Calculated properties

We ran ωB97X on rutile SnO2 (P42/mnm) (-0.75% biaxial strain in the (100) plane) and found that its computed smallest direct gap is 7.925 eV. Experimentally, unstrained SnO2 (P42/mnm) has a band gap of 3.5 eV (approximate).

We ran hybrid DFT (HSE06) on Mg4IrCu (I422) (at 7.5 GPa) and found that its density of states within about 0.2 eV of the Fermi level is 0.135 states/eV per atom.

We ran DFT (PBEsol) on CuScAl<sub>4</sub>O<sub>8</sub> (R3m) (remark: without LO-TO splitting) and found that its highest zone-center phonon is 738 cm-1.

When CuCd<sub>2</sub>InSe<sub>4</sub> (Cm) ((010) biaxial strain, ε = +2%) is calculated with SOGGA11-X, the computed band gap is 2.32 eV. Experiment gives unstrained CuCd2InSe4 (alloy, F-43m) a band gap of 1.05 eV.

We ran hybrid DFT (HSE06) on MoSi2-type Ti<sub>2</sub>Zn (I4/mmm) and found that its lowest optical phonon at the zone centre (negative if imaginary) is 194.5 cm⁻¹.

We ran DFT (r2SCAN) on MoRu<sub>3</sub> (Pmm2) and found that its density is 11.84 g/cm³, its mean distance to the nearest neighbour is 2.671 Å, its lattice constant a is 2.745 Å, its lattice constant b is 4.331 Å, its lattice constant c is 4.707 Å and its shortest distance from Ru to another atom is 2.661 Å.

When NbW<sub>2</sub>Mo<sub>9</sub> (Immm) (+1.5% (010) biaxial strain, out-of-plane dimension fixed) is calculated with DFT (PBEsol), the density of states within about 0.4 eV of the Fermi level is 0.592 states/eV per atom, the energy relative to the unstrained cell is 13.34 meV/atom and the mean in-plane stress, positive in tension is 8.904 GPa.

When Ta2ZrTiN4 (Cmmm) (on the lattice of Hf2ZrTiN4) is calculated with vdW-DF-C09, the computed band gap is 0.00 eV.